Formula; Symmetry; Case; Functional; Remark; Result; experimental value
InN (indium nitride); -; under biaxial strain of +0.75% in the (0001) plane; PBE0; doubtful: the step to a band edge, which was taken from another method's bands, may not hold here; calculated minimum direct band gap 1.203 eV; unstrained InN (P63mc): band gap = 0.7 eV (photoluminescence)
LaYO3 (lanthanum yttrium oxide); R-3; at 3 GPa; GGA-PBEsol; -; calculated minimum direct band gap 4.371 eV; -
MgAgInTe3; Cm; -; GW (G₀W₀@r2SCAN); -; calculated minimum direct band gap 1.374 eV; -
HfSn3O8 (hafnium tin oxide); P2; -; GLLB-SC; -; calculated minimum direct band gap 4.794 eV; -
SrPb2SnTe3S; Pm; +1% uniaxial strain along [100]; B3LYP; -; calculated minimum direct band gap 1.779 eV; -
α-alane (AlH3); -; at 10 GPa; GW (G₀W₀@PBEsol); -; calculated minimum direct band gap 5.200 eV; AlH3 (R-3c) at ambient pressure: optical gap = 3.72 eV (powder, UV-vis diffuse reflectance absorption edge)
ClHMg; P63/mmc; under biaxial strain of +2.25% in the (11-20) plane; GW (G₀W₀@PBE); -; calculated minimum direct band gap 5.424 eV; -
Ba2ScBiO6 (barium scandium bismuth oxide); R-3; with the lattice vectors of Pb2ScBiO6; HSE06 hybrid DFT; -; calculated minimum direct band gap 3.990 eV; -
ordered Hf0.25Ti0.75O2; P422; -; HSE06 hybrid DFT; -; "calculated minimum direct band gap 3.888 eV; 50th-percentile optical transition energy 8.174 eV"; -
Bi2SSe2; R3m; -; rev-vdW-DF2; -; calculated minimum direct band gap 0.441 eV; -
21H-SiC; P3m1; -3% biaxial strain in the (0001) plane; DD-RSH-CAM; -; calculated minimum direct band gap 3.981 eV; unstrained SiC (cubic, F-43m): smallest direct gap = 6.0 eV (300 K)
V2CoIrSi2 (vanadium cobalt iridium silicide); P-4m2; with the lattice vectors of Nb2CoIrSi2; PBE0; -; calculated minimum direct band gap 2.151 eV; -
ordered CdS0.25Se0.5Te0.25; P-4m2; -0.5% strain applied along the [001] axis; mBEEF; -; calculated minimum direct band gap 1.104 eV; -
Cs2Na2HfSe4 (cesium sodium hafnium selenide); C222; with the lattice vectors of Cs2Na2HfTe4; r2SCAN meta-GGA; -; calculated minimum direct band gap 3.022 eV; -
Cl6PtS2; P-1; at 4 GPa; GGA-PBEsol; -; calculated minimum direct band gap 1.673 eV; -
ordered In0.75Al0.25P0.5As0.5; P3m1; -; PBE0; -; calculated minimum direct band gap 1.767 eV; -
SrTa2O6; C2/m; -; HSE06 hybrid DFT; -; "calculated minimum direct band gap 5.754 eV; harmonic average of the effective mass of holes over crystal directions 1.240 m₀"; SrTa2O6 (orthorhombic, Pnma): band gap = 4.4 eV
Ca2OPo; P4/nmm; -; RS-DDH; -; calculated minimum direct band gap 2.712 eV; -
C2O4Pb; C2/c; under biaxial strain of -0.8% in the (010) plane; rev-vdW-DF2; -; calculated minimum direct band gap 2.762 eV; -
SnCd4Te5 (tin cadmium telluride); R3m; -; evGW@r2SCAN; -; calculated minimum direct band gap 1.666 eV; -
RbKNaBi intermetallic; P63mc; -; HSE06 hybrid DFT; -; "calculated minimum direct band gap 0.368 eV; 50th-percentile optical transition energy 2.726 eV"; -
MgHg2Zn3Te6; P3m1; -; HSEsol; -; calculated minimum direct band gap 1.027 eV; -
SrH4O2Br2; C2/m; -; DFT-LDA; -; calculated minimum direct band gap 4.598 eV; -
CuIn4AlTe8; P-42m; -; B3LYP; -; calculated minimum direct band gap 1.401 eV; -